Simulation summary

At the r2SCAN level, Ga12PbSn [P4/mmm] (under 6 GPa) (remark: doubtful) shows a density of states within about 0.4 eV of the Fermi level of 0.449 states/eV per atom.
At the PBEsol level, WMo2S6 [P3m1] shows a mean electron mass of 0.59 electron masses.
At the r²SCAN+D4 level, In2PAs [R3m] shows a lowest optical phonon at the zone centre (negative if imaginary) of 48.44 cm⁻¹.
According to PBEsol, Pb2TiSnO6 [Pmm2] (under 8 GPa) has a mean electron mass of 1.09 electron masses.
According to r2SCAN, MnS2 [Pnnm] (uniaxial [100] strain of +1.5%, laterally clamped) has a net moment of 0.0 μB per atom.
At the MACE-MPA-0 (machine-learned potential) level, RuIr3Ni2Si3 [P3m1] shows a bulk modulus of 190 GPa.
According to Stillinger-Weber (force field), Cd3ZnSe4 [Pc] has a volume of 26 Å³ per atom.
According to LDA, In2GaAlO6 [P-6m2] has a calculated smallest direct gap of 2.185 eV.
At the PBEsol level, GaAlCO [P3m1] (+2.4% uniaxial strain along [0001]) shows a density of states within about 0.2 eV of the Fermi level of 0.090 states/eV per atom, an energy relative to the unstrained cell of 1.428 meV/atom and a uniaxial stress, positive in tension of 1.647 GPa.
According to PBEsol, IrCu [R-3m] has an energy of formation of 0.1 eV per atom.
At the EAM (force field) level, PdCo3 [Pm-3m] (remark: without LO-TO splitting) shows a top optical phonon of 277 cm⁻¹.
At the PBE level, CoSi [Fm-3m] shows an energy of formation of 0.1 eV per atom. In experiments on CoSi (FeSi type, P213), the formation enthalpy is -24 kcal/mol.
At the PBE+D3(BJ) level, LaTe3 [Cmcm] (+2% [010] uniaxial strain) shows a lattice constant a of 4.372 Å, a lattice constant b of 26.53 Å, a lattice constant c of 4.365 Å, a density of 6.843 g/cm³, a mean distance to the nearest neighbour of 3.160 Å and a shortest distance from Te to its first shell of neighbours of 3.089 Å. As measured, LaTe3 (Cmcm) has a = 4.405, c = 4.42 Å (on the paper's own axes). As measured, unstrained LaTe3 (orthorhombic (pseudotetragonal), Cmcm) has a density of 6.88 g/cm³.
According to r²SCAN+SOC, Zn3GaN [Pm-3m] has a density of states within about 0.2 eV of the Fermi level of 0.417 states/eV per atom.
At the r2SCAN level, BaLaFe2O5 [Pmma] shows a largest spin moment on one atom of 3.890 μB.
According to HSE06, rhombohedral BaTiO3 (+1.6% biaxial strain in (10-10), no Poisson relaxation) has a calculated smallest direct gap of 4.782 eV. Experimentally, unstrained BaTiO3 (tetragonal, P4mm) has a smallest direct gap of 3.13 eV (single crystal, 298 K, from k^2 extrapolation, optical absorption edge).
According to r2SCAN, Cd4STe3 [P-4m2] has a calculated smallest direct gap of 0.963 eV.
According to r2SCAN, WO3 [P1] (-2.25% (001) biaxial strain) (remark: doubtful) has a hole mass (harmonic mean over directions) of 2.961 m_e.
At the Tersoff (force field) level, GeSi3 [Imm2] (+1.5% (010) biaxial strain) shows a volume of 21 Å³ per atom.
According to PBEsol, Zn2SnSiO6 [R3] (+2.4% (0001) biaxial strain) has an energy relative to the unstrained cell of 14.69 meV/atom and a mean in-plane stress, positive in tension of 9.680 GPa.
According to rSCAN, GaAlSb2 [P-4m2] has a volume of 29 Å³ per atom.
At the r2SCAN level, cubic GeTe [Fm-3m] shows a density of 6.244 g/cm³, a mean distance to the nearest neighbour of 2.986 Å, a lattice constant a of 5.972 Å and a mean distance from the Te site to its 6 nearest neighbours of 2.986 Å. Experimentally, it has a density of 6.16 g/cm³ (cubic, 298 K) and a = 6.01 Å (rocksalt).
At the PBE+D3(BJ) level, Mo2SSe2Te [P3m1] (under 6 GPa) (remark: without LO-TO splitting) shows a top optical phonon of 440 cm⁻¹.
According to PBEsol, MgHf2O5 [Cmcm] has a lowest optical phonon at the zone centre (negative if imaginary) of 66.36 cm⁻¹, a mean electronic relative permittivity of 3.778 and a long-wavelength refractive index (mean over directions) of 1.944.